{"compound": "rhombohedral BaHfN2", "space_group": "R3m", "system": "under biaxial strain of +1.2% in the (0001) plane", "experimental value": "unstrained BaHfN2 (P4/nmm): smallest direct gap = 2.18 eV (298 K, diffuse reflectance)", "method": "HSE06@PBE", "calculated smallest direct gap [eV]": 3.319}
{"compound": "cubic SrMgHfTiO6", "space_group": "F-43m", "system": "under an applied pressure of 2 GPa", "method": "HSEsol", "calculated smallest direct gap [eV]": 3.037}